Calculated properties

r²SCAN predicts that Zn(OH)2·H2O (P31c, No. 159) has a static ε_r of 5. r²SCAN predicts that Y2Be2SiO7 (P-42_1m, No. 113) has a static ε_r of 11. r²SCAN predicts that LaTaO4 (P2/c, No. 13) has a static ε_r of 17. As measured, LaTaO4 (monoclinic P21/c) has a static permittivity of 21.2 (ceramic, 300 K, infrared reflectivity fit). HSEsol predicts that CaLa2Se4 (I-42d, No. 122) has a static ε_r of 19.